DFT results

Task: estimate the r²SCAN result for tetragonal titanium rhenium carbide (Ti2ReC) in P4/mmm, #123.
Answer: volume per atom 13.3 A^3/atom

Task: estimate the GGA-PBEsol result for monoclinic La-Pt compound La5Pt2 in C2/c, #15.
Answer: volume per atom 29.8 A^3/atom

Task: estimate the GGA-PBE result for Mo3Be in Pm-3n.
Answer: volume per atom 14.2 A^3/atom

Q: What does r²SCAN give for hexagonal lanthanum beryllium silicide (LaBeSi) in P-6m2, #187?
A: The volume per atom is 20.4 A^3/atom.

Q: What does r²SCAN give for hexagonal titanium beryllium boride (TiBeB) in P6_3/mmc, #194?
A: The volume per atom is 9.7 A^3/atom.

Q: What does r²SCAN give for tetragonal NaPbSCl in P4/mmm, #123?
A: The volume per atom is 25.5 A^3/atom.

Task: estimate the r²SCAN result for monoclinic Li2(BF4)F in C2/m, #12.
Answer: volume per atom 11.0 A^3/atom

Q: What does r2SCAN+rVV10 give for orthorhombic Rb3BP2 in Immm, #71?
A: The volume per atom is 32.3 A^3/atom.
Measurements on Rb3BP2 (C2/c) find a volume of 32.33 Å³/atom (diffraction).

Q: What does r²SCAN give for Cs2RbAlCl6 in Fm-3m?
A: The volume per atom is 31.9 A^3/atom.

Task: estimate the r2SCAN+rVV10 result for rhombohedral LaCdAsI2 in R3m, #160.
Answer: volume per atom 35.4 A^3/atom

Task: estimate the r²SCAN result for rhombohedral calcium carbodiimide in R-3m, #166.
Answer: volume per atom 14.5 A^3/atom
When it is measured, the volume is 14.54 Å³/atom (diffraction).

Task: estimate the r2SCAN+rVV10 result for cubic dicesium selenide in Fm-3m, #225.
Answer: volume per atom 48.5 A^3/atom